DFT results

formula  space group  case  theory  remark  result  lab value
Ag1 In1 Sb2  P-6m2  -  DFT-PBEsol  -  theoretical band gap 0.00 eV  -
Mo1 O6 W1  -  atomically thin sheet, uniaxially strained by +1% along a shortest lattice vector  rev-vdW-DF2  -  mean electron effective mass 0.46 m_e  -
In6 Se7  P21/m  -  DFT-r2SCAN  -  lattice constant a 9.529 Å; lattice constant b 4.097 Å; lattice constant c 17.90 Å; density 6.011 g/cm³; mean distance to the nearest neighbour 2.728 Å; β of the conventional cell 100.9 °  a = 9.433, b = 4.068 Å (300 K, powder X-ray diffraction, on the paper's own axes)
C1 Si1  P3m1  (10-10) biaxial strain, ε = +3%  PET-OMAD-S (machine-learned potential)  -  energy relative to the unstrained cell 28.53 meV/atom; mean in-plane stress, positive in tension 14.13 GPa  -
SnSi7C8  P3m1  -  PET-OMat-S (machine-learned potential)  -  volume 11.2 Å³/atom  -
Li1 O6 Rb1 Ta2  R32  at 10 GPa  DFT-PBEsol  -  volume 11.6 Å³/atom  -
cubic ZnIn2S4  Fd-3m  -  PET-OMat-S (machine-learned potential)  -  bulk modulus 66 GPa  -
Be4 Br3 I5  P1  at 1.5 GPa  r2SCAN+D3(BJ)  doubtful  hole mass (harmonic mean over directions) 1.809 m_e  -
H2 Li2 O1 S1  Pm  -  PBE+D3(BJ)  doubtful  hole mass (harmonic mean over directions) 0.742 m_e  -
PbB2GeO6  R-3  -1.5% biaxial strain in the (0001) plane  DFT-PBE  -  lattice constant a 4.773 Å; lattice constant c 17.18 Å; density 5.842 g/cm³; mean distance to the nearest neighbour 1.554 Å; shortest distance from B to its first shell of neighbours 1.382 Å; longest distance from B to its first shell of neighbours 1.382 Å  -
CdZnSe2  P3m1  -  Stillinger-Weber (force field)  -  volume 25.1 Å³/atom  -
C1 Si1 Ta1 Ti1  R3m  constrained to the ZrTaCSi lattice  revTPSS  -  density of states within about 0.2 eV of the Fermi level 0.718 states/eV per atom; mean Fermi velocity 3.730 10⁵ m/s  -